SmLu3Al2O9 in No. 14 by DFT-r2SCAN -> volume 13.3 Å³ per atom
NdCrGeO5 in Pbam by DFT-r2SCAN -> volume 11.6 Å³ per atom
Pa3Rh3Sb4 in R3m by DFT-r2SCAN -> volume 26.8 Å³ per atom
inverse spinel MgIn2S4 in No. 74 by r2SCAN+rVV10 -> volume 22.0 Å³ per atom; vs measured: MgIn2S4 (Fd-3m): volume = 21.80 Å³/atom (diffraction)
ordered Mg0.5Zn0.5Te in No. 115 by r2SCAN+rVV10 -> volume 30.7 Å³ per atom
NdBO3 in No. 62 by DFT-r2SCAN -> volume 11.7 Å³ per atom; vs measured: volume = 11.73 Å³/atom (diffraction)
BiScO3 in Pnma by DFT-r2SCAN -> volume 13.1 Å³ per atom; vs measured: BiScO3 (C2): volume = 13.73 Å³/atom (diffraction)
Na7LuSeS in P3m1 by DFT-r2SCAN -> volume 33.3 Å³ per atom
RuSiSe in Pmn21 by r2SCAN+rVV10 -> volume 16.4 Å³ per atom
Lu2Ta3N4 in I4/mmm by DFT-r2SCAN -> volume 12.6 Å³ per atom
La9Ce3N13 in No. 146 by DFT-r2SCAN -> volume 18.6 Å³ per atom
Na7C8S3 in Pmm2 by DFT-r2SCAN -> volume 17.2 Å³ per atom
AgIn(SeO4)2 in No. 12 by DFT-r2SCAN -> volume 14.6 Å³ per atom
Rb3Ge2Br7 in No. 14 by r2SCAN+rVV10 -> volume 33.6 Å³ per atom; vs measured: volume = 34.77 Å³/atom (diffraction)
CaLa5 in No. 12 by DFT-r2SCAN -> volume 39.1 Å³ per atom
Bi2GeTe4 in No. 166 by HSE06+D3 -> volume 30.4 Å³ per atom; vs measured: volume = 29.61 Å³/atom (diffraction)
GaCrSe2 in No. 166 by DFT-r2SCAN -> volume 20.6 Å³ per atom
GeSi in P21 by DFT-r2SCAN -> volume 21.3 Å³ per atom
Mo2O3 in No. 60 by r2SCAN+U -> volume 11.6 Å³ per atom
LaMgSb2 in Pbcm by optB86b-vdW -> volume 28.1 Å³ per atom
TlPb2LaSnSe4S in R3m by DFT-r2SCAN -> volume 30.0 Å³ per atom
ordered Sn2Ge0.5Si0.5Se1.5S2.5 in No. 1 by r2SCAN+rVV10 -> volume 25.6 Å³ per atom
Mn3FeO4 in No. 12 by r2SCAN+U -> volume 10.8 Å³ per atom
ordered CuSn0.5Si0.5Se2 in No. 152 by r2SCANh -> volume 23.6 Å³ per atom